{"formula": "antifluorite lithium telluride", "sg": "#225", "case": "-1.2% uniaxial strain along [111]", "xc": "mBJ", "directional harmonic mean hole mass ⟨1/mh*⟩⁻¹ [mₑ]": 0.582}
{"formula": "InGaN2", "sg": "#160", "xc": "DFT-LDA", "calculated minimum direct energy gap [eV]": 0.278, "experiment": "In0.5Ga0.5N (alloy, wurtzite, P63mc): band gap = 1.75 eV (film, 295 K, optical absorption)"}
{"formula": "CsNa3F4", "sg": "Pm-3m", "xc": "DFT (PBEsol)", "Debye temperature (elastic) [K]": 294.0}
{"formula": "zinc blende aluminum antimonide", "case": "+3% uniaxial strain along [001], other dimensions held", "xc": "HSE06 hybrid DFT", "calculated minimum direct energy gap [eV]": 2.042, "experiment": "unstrained AlSb (zincblende, F-43m): smallest direct gap = 2.3 eV (0 K, at zone centre)"}
{"formula": "AlB2-type VB2", "sg": "P6/mmm", "xc": "DFT (PBEsol)", "Debye temperature (elastic) [K]": 1163, "experiment": "Debye temperature = 880 K"}
{"formula": "TaRuN", "sg": "#129", "xc": "DFT (PBEsol)", "mean density of states in a window of roughly ±0.2 eV centred on EF [states/eV per atom]": 0.718, "polycrystalline shear modulus in the Voigt-Reuss-Hill approximation [GPa]": 165.9, "modulus of elasticity (Hill average) [GPa]": 424.6, "elastic stiffness constant C11 [GPa]": 555.0, "elastic stiffness constant C12 [GPa]": 281.8, "elastic stiffness constant C13 [GPa]": 195.8}
{"formula": "rhombohedral aluminum carbide", "sg": "#166", "case": "-0.5% biaxial strain in the (0001) plane", "xc": "DFT (PBEsol)", "strain perpendicular to the (0001) plane [%]": 0.149}
{"formula": "CaPd", "sg": "#221", "case": "on the lattice of CaCd", "xc": "DFT (PBEsol)", "Debye temperature (elastic) [K]": 178.8}
{"formula": "AsAlNP", "sg": "#25", "case": "on the lattice of GaAlNP", "xc": "r2SCAN meta-GGA", "mean density of states in a window of roughly ±0.2 eV centred on EF [states/eV per atom]": 0.250, "mean magnitude of the group velocity on the Fermi surface [10⁵ m/s]": 6.420, "polarization-averaged intraband plasma energy [eV]": 4.597, "ρ0λ averaged over transport directions [10⁻¹⁶ Ω m²]": 17.27}
{"formula": "AlBNP", "sg": "#156", "xc": "DFT (PBEsol)", "cell length a [Å]": 3.159, "lattice constant c [Å]": 5.310, "theoretical density [g/cm3]": 2.995, "mean nearest-neighbour (NN) spacing [Å]": 1.767, "d_min(N–first shell) [Å]": 1.592, "longest N bond length in the first coordination shell [Å]": 1.592}
{"formula": "magnesium aluminate spinel", "case": "-3% biaxial strain in the (001) plane", "xc": "DFT (PBEsol)", "remark": "doubtful", "directional harmonic mean hole mass ⟨1/mh*⟩⁻¹ [mₑ]": 1.967}
{"formula": "wurtzite zinc sulfide", "sg": "#186", "case": "-0.8% biaxial strain in the (0001) plane", "xc": "r2SCAN meta-GGA", "calculated minimum direct energy gap [eV]": 2.821, "experiment": "unstrained ZnS (2H, P63mc): band gap = 3.91 eV (2 K, gap at Gamma)"}
{"formula": "CdZn3Se4", "sg": "#8", "xc": "DFT (PBEsol)", "K0 [GPa]": 60}
{"formula": "Mg3LuSc2", "sg": "P-3m1", "xc": "PET-OMAD-S (machine-learned potential)", "E_f [eV/atom]": -0.01}
{"formula": "WC-type molybdenum monocarbide", "case": "at 5 GPa", "xc": "DFT (PBE)", "mean density of states in a window of roughly ±0.2 eV centred on EF [states/eV per atom]": 0.211, "mean magnitude of the group velocity on the Fermi surface [10⁵ m/s]": 5.636}
{"formula": "merenskyite (palladium ditelluride)", "case": "-1.5% uniaxial strain along [11-20]", "xc": "PET-MAD-S 1.6 (machine-learned potential)", "E_strain [meV atom⁻¹]": 1.314, "stress along the uniaxial loading direction (positive for tension) [GPa]": -1.053}
{"formula": "LaAl2Ge2", "sg": "P-3m1", "xc": "r2SCAN meta-GGA", "(ρλ)_c [10⁻¹⁶ Ω m²]": 75.46}
{"formula": "PtAl", "sg": "#62", "xc": "DFT (PBEsol)", "Debye temperature (elastic) [K]": 301.7}
{"formula": "Ni2Ga3", "sg": "#164", "case": "+1% biaxial strain in the (0001) plane", "xc": "r2SCAN meta-GGA", "(ρλ)_c [10⁻¹⁶ Ω m²]": 18.46, "half-trace of the in-plane stress tensor (compression negative) [GPa]": 2.809}
{"formula": "SbAlN2", "sg": "R-3m", "xc": "DFT (PBEsol)", "volume [A^3/atom]": 11.6}
{"formula": "titanium trialuminide", "sg": "#139", "case": "on the lattice of VAl3", "xc": "r2SCAN meta-GGA", "phonon-limited basal-plane resistivity at 300 K [uOhm cm]": 8.040, "phonon-limited electrical resistivity ρc at 300 K [uOhm cm]": 8.311, "λ": 0.157, "electronic MFP λe (T = 300 K) [nm]": 18.01, "experiment": "TiAl3 (I4/mmm): resistivity = 20 μΩ cm (film, approximate value)"}
{"formula": "RhRu", "sg": "P3m1", "case": "on the lattice of RhCu", "xc": "DFT (PBEsol)", "calculated energy band gap [eV]": 0.00}
{"formula": "Si2GeSn", "sg": "Pmm2", "case": "+0.75% biaxial strain in the (001) plane", "xc": "PBE0", "remark": "doubtful: the step to a band edge, which was taken from another method's bands, may not hold here", "calculated energy band gap [eV]": 1.29}
{"formula": "villiaumite (sodium fluoride)", "xc": "DFT (PBEsol)", "theoretical density [g/cm3]": 2.782, "mean nearest-neighbour (NN) spacing [Å]": 2.323, "cell length a [Å]": 4.646, "⟨dNN⟩ (Na site, 6-fold coordination) [Å]": 2.323, "experiment": "density = 2.804 g/cm³ (cubic, single crystal, 300 K), a = 4.632 Å (NaCl type, 298 K)"}
{"formula": "Al2SbAs", "sg": "#115", "xc": "DFT (PBEsol)", "polycrystalline transverse sound velocity [km/s]": 2.881, "Debye temperature (elastic) [K]": 322.3}
{"formula": "CdAs2O6", "sg": "P-31m", "case": "+0.75% uniaxial strain along [0001]", "xc": "DFT-LDA", "volume [A^3/atom]": 11.0, "experiment": "unstrained CdAs2O6 (P-31m): volume = 10.91 Å³/atom (293 K, diffraction)"}
{"formula": "SrGaGeH", "sg": "#156", "case": "+1% biaxial strain in the (0001) plane", "xc": "HSE06@PBE", "calculated energy band gap [eV]": 0.93}
{"formula": "V", "sg": "Im-3m", "xc": "DFT (PBEsol)", "volume [A^3/atom]": 12.9, "experiment": "volume = 13.83 Å³/atom (diffraction)"}
{"formula": "K4H3Br", "sg": "#221", "xc": "PET-OMAD-S (machine-learned potential)", "E_f [eV/atom]": -0.57}
{"formula": "BaMg2P2", "sg": "#164", "xc": "DFT (PBEsol)", "calculated energy band gap [eV]": 1.09}
{"formula": "VNbCS", "sg": "R3m", "xc": "r2SCAN meta-GGA", "K0 [GPa]": 168}
{"formula": "β-cesium chloride", "xc": "PET-OMAD-S (machine-learned potential)", "isotropic aggregate VP [km/s]": 2.612, "polycrystalline transverse sound velocity [km/s]": 1.385, "Debye temperature (elastic) [K]": 133.8, "experiment": "CsCl (CsCl structure, Pm-3m): transverse speed of sound = 1.585 km/s (polycrystal, derived from elastic constants and density, VRH average); CsCl (CsCl type, Pm-3m): longitudinal speed of sound = 2.82 km/s (286 K, Hill average from single-crystal constants, ultrasonic pulse); CsCl (Pm-3m): Debye temperature = 175 K (from measurements near half the Debye temperature)"}